Calculated properties

DFT (PBEsol) predicts that Nb$_{2}$PtPd$_{3}$ (Pmm2) has a N(E) within ~0.2 eV of E$_{F}$ of 0.609 states/eV per atom.

r2SCAN+D3(BJ) gives C$_{7}$Br$_{9}$N (Fdd2) a heat of formation of 0.08 eV atom⁻¹.

hybrid DFT (HSE06) gives Ag$_{2}$FeCuP$_{2}$O$_{8}$ (P$\bar{4}$) (+1.5% uniaxial strain along [001]) (remark: doubtful: it relaxed to a cell whose proportions differ from the given one's by over 8%) a net spin moment of 0.36 μ_B/atom.

hybrid DFT (HSE06) predicts that VSnTeS$_{2}$Se (Cm) has a computed bandgap energy of 0.00 eV.

LMBJ predicts that SrSnO$_{3}$ (Imma) (+2% biaxial strain in the (100) plane) has a computed bandgap energy of 3.21 eV. In experiments on unstrained SrSnO3 (orthorhombic perovskite, Pnma), the band gap is 4.27 eV (indirect).

hybrid DFT (HSE06) predicts that Bi$_{2}$S$_{3}$ (P31c) (+0.8% biaxial strain in the (0001) plane) has a lattice parameter along the a axis of 9.385 Å, a length of lattice vector c of 7.122 Å, a density of 6.286 g cm⁻³, an average nearest-neighbour interatomic distance of 2.549 Å, a shortest S–neighbor distance in the first coordination shell of 2.520 Å and a largest S–ligand distance in the first coordination shell of 2.941 Å. Measurements on unstrained Bi2S3 (bismuthinite, Pnma) find a density of 6.5 g/cm³ (natural mineral).

HSE06+D3 predicts that Hf$_{4}$ZrS$_{6}$Se$_{4}$ (P3m1) (at 1 GPa) (remark: doubtful: the result may have an error that comes from the set-up or the analysis) has a conduction-band effective mass of 0.62 mₑ.

DFT (r2SCAN) gives CsCl-type PdAl a N(E) within ~0.2 eV of E$_{F}$ of 0.300 states/eV per atom, a mean magnitude of the group velocity on the Fermi surface of 10.33 10⁵ m/s, a modulus of rigidity (Hill average) of 58.74 GPa, an E$_{VRH}$ of 158.1 GPa, an elastic stiffness constant C$_{11}$ of 210.9 GPa and an elastic stiffness constant C$_{12}$ of 150.3 GPa.

r2SCAN+D3(BJ) gives PbIBr$_{2}$ (C2/m) (remark: doubtful) a hole eff. mass (directional harmonic avg.) of 0.710 mₑ.

EAM (force field) gives Ti2Mo5 (R-3m) a lowest zone-centre optic mode frequency (negative when imaginary) of 152.9 1/cm.

DFT (r2SCAN) predicts that Rh$_{7}$Ag (Fm$\bar{3}$m) (-2.4% biaxial strain in the (001) plane) has a N(E) within ~0.2 eV of E$_{F}$ of 1.408 states/eV per atom, an energy relative to the unstrained structure of 18.93 meV/atom and a mean in-plane stress (negative in compression) of -9.274 GPa.

DFT (r2SCAN) predicts that CdZnSe$_{2}$ (P3m1) (-3.6% biaxial strain in the (0001) plane) has an average volume per atom of 24.4 Å³/atom.

PET-OMAD-S (machine-learned potential) gives CaAu$_{2}$Al (P6$_{3}$/mmc) a modulus of rigidity (Hill average) of 32.32 GPa, an E$_{VRH}$ of 84.24 GPa, an elastic stiffness constant C$_{11}$ of 135.3 GPa, an elastic stiffness constant C$_{12}$ of 76.34 GPa, an elastic stiffness constant C$_{13}$ of 44.35 GPa and an elastic stiffness constant C$_{33}$ of 80.39 GPa.

SCAN+rVV10 gives NiGe (C2/m) an average volume per atom of 13.2 Å³/atom. Experimentally, NiGe (Pnma) has a volume of 13.40 Å³/atom (diffraction).

hybrid DFT (HSE06) predicts that Sr3Hf2S7 (I4/mmm) has an average volume per atom of 24.9 Å³/atom.

DFT (PBEsol) predicts that ZnAlSbS (R3m) has an average volume per atom of 24.2 Å³/atom.

SevenNet-l3i5 (machine-learned potential) predicts that BaCaScTiO$_{6}$ (F$\bar{4}$3m) has an average volume per atom of 13.4 Å³/atom.

r2SCAN+D3(BJ) gives 4Hc-TaSe$_{2}$ a lattice parameter along the a axis of 3.450 Å, a length of lattice vector c of 25.68 Å, a density of 8.503 g cm⁻³, an average nearest-neighbour interatomic distance of 2.593 Å, a shortest Se–neighbor distance in the first coordination shell of 2.591 Å and a largest Se–ligand distance in the first coordination shell of 2.596 Å. As measured, it has a = 3.434 Å (4Hc). As measured, TaSe2 (α) has a density of 8.6 g/cm³.

hybrid DFT (HSE06) predicts that Na$_{5}$CuAs$_{2}$ (R$\bar{3}$m) has a computed bandgap energy of 0.97 eV.

DFT (PBEsol) gives IrInS$_{4}$ (P2/m) a modulus of rigidity (Hill average) of 37.86 GPa, an E$_{VRH}$ of 96.78 GPa, a polycrystalline Poisson's ratio ν (Hill average) of 0.278, a longitudinal sound velocity v$_{l}$ (polycrystalline) of 4.386 km/s and a S-wave velocity of the polycrystalline material of 2.431 km/s.

hybrid DFT (HSE06) gives TlFeCl$_{6}$ (R$\bar{3}$) a maximum spin magnetic moment on a single atom of 4.083 μ_B.

DFT (r2SCAN) predicts that MoFeIrSn (R3m) has an average volume per atom of 15.5 Å³/atom.

DFT (r2SCAN) predicts that CsRbNaAs (P6$_{3}$mc) (at 4 GPa) (remark: doubtful: two programs disagree under PBEsol) has a hole eff. mass (directional harmonic avg.) of 4.031 mₑ.

HISS predicts that Sr2CuAuIn4 (Amm2) has an average volume per atom of 25.2 Å³/atom.

DFT (r2SCAN) gives Hf$_{4}$N (Cmce) (at 2.5 GPa) a largest N–ligand distance in the first coordination shell of 2.219 Å and a volume change of -1.672 %.

DFT (r2SCAN) gives Pd$_{3}$Bi$_{2}$Se$_{2}$ (C2/m) a shortest Bi–neighbor distance in the first coordination shell of 2.787 Å and a largest Bi–ligand distance in the first coordination shell of 3.067 Å.

hybrid DFT (HSE06) predicts that MgLa2CoC (P4/mmm) (at 2 GPa) has a N(E) within ~0.2 eV of E$_{F}$ of 0.502 states/eV per atom.

optB88-vdW gives AsFCl2 (Cm) (at 4 GPa) a hole eff. mass (directional harmonic avg.) of 1.267 mₑ.

SOGGA gives Hf$_{5}$C$_{3}$P$_{2}$ (R$\bar{3}$m) a N(E) within ~0.2 eV of E$_{F}$ of 0.329 states/eV per atom.

DFT (r2SCAN) predicts that CaInBr$_{3}$ (R3m) has an elastic stiffness constant C$_{33}$ of 24.32 GPa, an elastic stiffness constant C$_{44}$ of 12.64 GPa, a polycrystalline Poisson's ratio ν (Hill average) of 0.293, a longitudinal sound velocity v$_{l}$ (polycrystalline) of 2.929 km/s, a S-wave velocity of the polycrystalline material of 1.584 km/s and a θ$_{D}$ from the mean sound velocity of 157.4 K.

GW (G₀W₀@r2SCAN) predicts that Cd$_{2}$Zn$_{3}$Se$_{3}$Te$_{2}$ (R3m) (at 1 GPa) has a computed bandgap energy of 1.02 eV.

DFT (r2SCAN) predicts that La3CoGa5 (P-62m) has a computed bandgap energy of 0.00 eV.